DFT results

Compound & Symmetry & Theory & Remark & Highest phonon wavenumber at q = 0 (without LO–TO splitting) [cm⁻¹] & experiment \\
\hline
ilmenite lithium niobate & - & r²SCANh & without LO-TO splitting & 805 & highest zone-centre phonon = 738 cm⁻¹ (powder, Raman scattering) \\
As4B2GeO13Si & P1 & HSE06 & without LO-TO splitting & 1365 & - \\
Mg4NaO12V3 & I-42d & r²SCAN & without LO-TO splitting & 917 & - \\
Be19CrO20 & P4_2/mmc & r²SCAN+U & without LO-TO splitting & 1100 & - \\
As4GaLiSi2 & I-4 & r²SCANh & without LO-TO splitting & 460 & - \\
brannerite-type magnesium metavanadate & - & r²SCAN+U & without LO-TO splitting & 958 & highest zone-centre phonon = 922 cm⁻¹ (monoclinic brannerite-type, powder, 300 K, Raman) \\
AlCuGeN4Si & Pc & r²SCAN+rVV10 & without LO-TO splitting & 884 & - \\
calcite-type aluminum orthoborate & R-3c & PBE0 & without LO-TO splitting & 1285 & - \\
Mn7O18Ti2 & C2/m & PBEsol+U & without LO-TO splitting & 785 & - \\
BaZrTeO6 & P312 & PBE0 & without LO-TO splitting & 710 & - \\
O4Ru2Si & Fd-3m & r²SCANh & without LO-TO splitting & 825 & - \\
CaLi2Sn2Te4 & R3m & r²SCANh & without LO-TO splitting & 314 & - \\
LaGaN2 & Pna21 & r²SCAN & without LO-TO splitting & 672 & - \\
CF6Hf2N2 & P4/mbm & r²SCAN & without LO-TO splitting & 2252 & - \\
CuO4TiZn & Imma & r²SCAN & without LO-TO splitting & 694 & - \\
Li2TiS3 & C2/m & r²SCAN & without LO-TO splitting & 388 & - \\
BiInS3 & Pnma & r²SCAN & without LO-TO splitting & 318 & - \\
distrontium cuprate & Immm & r²SCAN+U & without LO-TO splitting & 536 & - \\
AgCuN2S2Th2 & P-4m2 & HSE06 & without LO-TO splitting & 582 & - \\
Sc(OCN)(OH)2 & Ima2 & HSE06 & without LO-TO splitting & 3896 & - \\
Al7O23P5 & P1 & r²SCAN & without LO-TO splitting & 1274 & - \\
Na2S5SiZn2 & P2_1 & r²SCAN & without LO-TO splitting & 546 & - \\
B2Ba3O12Ti3 & P31m & r²SCANh & without LO-TO splitting & 1345 & - \\
AgLaO6Ti2 & R3 & r²SCANh & without LO-TO splitting & 836 & - \\